First-principles data

Cs3RbAu2P2 in Pm by DFT (r2SCAN) (remark: doubtful) => one-third of the trace of the high-frequency dielectric tensor 6.179, n_∞ (orientational average) 2.486
trigonal Mg2CdZn3O6 (magnesium cadmium zinc oxide) in P3m1, #156, -0.8% biaxial strain in the (10-10) plane by DFT (r2SCAN) => average volume per atom 10.0 Å³ per atom
α-O in C2/m, at 1.5 GPa by HSE06+D3 => average volume per atom 15.6 Å³ per atom
BaAgSeF in P4/nmm, +3% uniaxial strain along [100], other dimensions held by hybrid DFT (HSE06) => lowest zone-centre optic mode frequency (negative when imaginary) 42.04 1/cm
orthorhombic BrCl3PbSr in Pmm2, #25 by DFT-PBEsol => maximum phonon frequency at Γ (simulation cell) 187.4 1/cm
trigonal C4GeHf2Ti in P3m1, #156 by DFT (r2SCAN) => E_f -0.20 eV atom⁻¹
tetragonal digallium pentatelluride (Ga2Te5) in I4/m, #87, +0.75% uniaxial strain along [100] by DFT-PBEsol => lowest zone-centre optic mode frequency (negative when imaginary) 59.77 1/cm
monoclinic Lu4N2O3 in C2/m, #12 by DFT-PBEsol => reciprocal of the direction-averaged inverse hole effective mass 2.173 m0, Voigt–Reuss–Hill shear modulus 68.18 GPa, E_VRH 175.0 GPa, Voigt-Reuss-Hill Poisson ratio ν_VRH 0.283, v_L (polycrystal) 4.740 km s⁻¹
hexagonal HfSe (hafnium selenide) in P63/mmc, #194 by DFT (r2SCAN) => average volume per atom 19.2 Å³ per atom
tetragonal FeCuN (iron copper nitride) in P4/nmm, #129 by DFT-PBEsol => lowest zone-centre optic mode frequency (negative when imaginary) 59.83 1/cm
tetragonal BeMgP4Si2 in I-4, #82 by hybrid DFT (HSE06) (remark: doubtful: it includes the strain energy of another functional's geometry) => E_f -0.42 eV atom⁻¹
RbNbO3 in R3m by DFT (r2SCAN) => average volume per atom 13.7 Å³ per atom [experimental value: RbNbO3 (P-1): volume = 17.24 Å³/atom (diffraction)]
monoclinic copper trifluoride (CuF3) in C2/m, #12 by r2SCAN+D3(BJ) => unit-cell edge length a 4.997 Å, cell length b 8.643 Å, density 4.166 g/cm³, avg. NN distance r_NN 1.896 Å, ∠(a, c) of the conventional cell 110.2 °
monoclinic BaBr2MgO2Pb in Cm, #8 by r2SCAN+rVV10 => theoretical bandgap energy 3.19 eV
orthorhombic Ca4Ag3AuP4 (calcium silver gold phosphide) in Imm2, #44 by PET-MAD-S 1.6 (machine-learned potential) => E_f -0.89 eV atom⁻¹
tetragonal ordered PdNi2Zn0.5Cd2.5 in I4/mmm, #139, at 1.5 GPa by hybrid DFT (HSE06) => average volume per atom 14.9 Å³ per atom